DFT results

With r2SCAN+U+rVV10, we obtain for Cs₂W₂O₇ (P1̄) a calculated bandgap energy of 3.09 eV.
Calculations on CeIn₇(BO₃)₈ (R3̄) with HSE yield a calculated bandgap energy of 2.47 eV.
Calculations on VO₂(IO₃) (Pc) with r2SCAN+D4 yield a calculated bandgap energy of 2.36 eV.
Calculations on Mg8MoCd7Sn15BAs32 (P1) with r2SCAN+rVV10 yield a calculated bandgap energy of 0.44 eV.
Calculations on LiBaMgAlGeN₄ (I4̄) with DD-r2SCANH with spin-orbit coupling yield a calculated bandgap energy of 4.22 eV.
With HSE, we obtain for GeO₂ (Pbca) a calculated bandgap energy of 4.19 eV. When GeO2 (rutile, P42/mnm) is measured, the band gap is 4.68 eV (10 K, optical absorption).
Calculations on K₂UW₂O₁₀ (Pnma) with HSE yield a calculated bandgap energy of 4.04 eV.
With HSE, we obtain for MgBeCl₄ (Cmcm) a calculated bandgap energy of 6.01 eV.